ThSi2 (P6/mmm): theory against experiment

Lattice constant a. Calculations give 4.125 Å with optB86b-vdW, 4.111 Å with LAK, 4.104 Å with r²SCAN0, 4.211 Å with BLYP, 4.094 Å with revTPSS, 4.065 Å with LDA, 4.165 Å with rVV10, 4.102 Å with HSE06, 4.063 Å with MS2, 4.092 Å with PBEsol, 4.129 Å with PBE, 4.113 Å with r²SCAN, 4.164 Å with B3LYP and 4.098 Å with r²SCAN+D4. In the lab it is 4.136 Å (AlB2 type, low-temperature form) and 3.985 Å (diffraction).